Computed values

Crystal & Symmetry & Theory & Remark & Result & experiment \\
\hline
orthorhombic Cr2O3 & Immm & sX-LDA & not the ground state & computed band-gap energy 3.79 eV & Cr2O3 (R-3c): band gap 3.4 eV \\
SrPdP & P213 & PET-OMat-S (machine-learned potential) & - & longitudinal sound velocity v_l (polycrystalline) 4.273 km s⁻¹; transverse sound velocity v_t of the polycrystalline aggregate 1.939 km s⁻¹; Debye temperature Θ_D from the average sound velocity 230.6 K & - \\